Simulation summary

a CoPd(101̄0) slab in R3̄m (6.2 Å thick film) was studied in r²SCAN+rVV10, where its E_vac − E_F equals 4.81 eV.

Within revPBE, an InSn(101̄0) slab in P6₃/mmc (4.0 Å thick film) is found to have an E_vac − E_F of 3.99 eV.

A (110) slab of SnPbS₂ (approx. thickness: 12 Å, orientation: {100} (parent cubic basis), substitution: Cd for outermost Pb) was studied in rev-vdW-DF2, where its E_vac − E_F equals 4.58 eV.

a FeCoSi₂(100) slab in P2₁ (4.4 Å thick film) was studied in LDA, where its E_vac − E_F equals 4.70 eV.

The (100) surface plane of permingeatite (Cu₃SbSe₄) (11.3 Å thick film) was studied in r2SCAN (remark: doubtful: the cell's symmetry or starting geometry may have kept it from a lower structure), where its E_vac − E_F equals 5.53 eV.

A (101̄0) slab of chromium antimonide (thickness ≈ 10 Å, P substituted for the outermost Sb) was studied in PBEsol, where its E_vac − E_F equals 4.53 eV.

Within LDA, a two-dimensional (2D) nanosheet of titanium disulfide in P3̄m1 (5-layer slab) is found to have an E_vac − E_F of 6.08 eV.

a TaNb(010) slab in Cmmm (4.6 Å thick film) was studied in PBE, where its E_vac − E_F equals 4.66 eV.

Within PBEsol, the (11-20) surface of Hf3ZrN4 in R-3m (4.8 Å film) is found to have an E_vac − E_F of 3.62 eV.

The (110) surface of Ru2IrAg in Pmmm (8.9 Å film) was studied in PBE, where its E_vac − E_F equals 4.98 eV.

a TiPtSi₂(100) slab in Pmn2₁ (8.0 Å thick film) was studied in PBE, where its E_vac − E_F equals 4.38 eV.

A sheet of Sn2Ge2S4Te3Se was studied in PBEsol (remark: doubtful), where its E_vac − E_F equals 5.35 eV.

Within r2SCAN, a rocksalt thorium monosulfide(110) slab (6.0 Å thick film) is found to have an E_vac − E_F of 3.04 eV. Experiment gives ThS (Fm-3m) a work function of 3.4 eV (Richardson constant 100 A/cm2K2).

Within PBE, a Zr₃CN₂(010) slab in Immm (4.6 Å thick film) is found to have an E_vac − E_F of 2.40 eV.

The (11-20) surface of La2CCl in R-3m (7.6 Å film) was studied in PBEsol, where its E_vac − E_F equals 2.44 eV.

Within PBEsol, a face-centered cubic silver(111) slab (12.0 Å thick film) is found to have an E_vac − E_F of 4.62 eV. Measurements on it find a work function of 4.6 eV (fcc, (111) face, 300 K, UPS secondary electron cutoff).